crystal & symmetry & case & lab value & functional & theoretical Eg (direct) [eV] \\
\hline
ZrPCl & P3m1 & -1.2% biaxial strain in the (0001) plane & - & r2SCAN+rVV10 & 2.236 \\
SiO2 & P6222 & -3% biaxial strain in the (10-10) plane & unstrained SiO2 (P42/mnm): optical gap 8.75 eV (single crystal, 290 K, optical absorption threshold) & HSE06@PBE & 7.679 \\
Hf2ZrTiO8 & P2 & +0.8% uniaxial strain along [001] & - & HSE06 & 4.532 \\
Bi3SbTe6 & - & 2D form & - & PBE & 1.144 \\
Ga3Al2N5 & I-4m2 & - & Al0.4Ga0.6N (alloy, wurtzite, P63mc): band gap 4.22 eV (film, 295 K, optical transmission) & HSE06+D3(BJ) & 3.583 \\
B3N2P & Imm2 & +0.8% uniaxial strain along [100] & - & GFN1-xTB (tight binding) & 3.922 \\
Ba2LaTaO6 & C2/m & - & - & HSE06@PBE & 5.507 \\
SnSi5Ge6 & C2 & +3% uniaxial strain along [010], other dimensions held & - & HSE06@PBE & 0.964 \\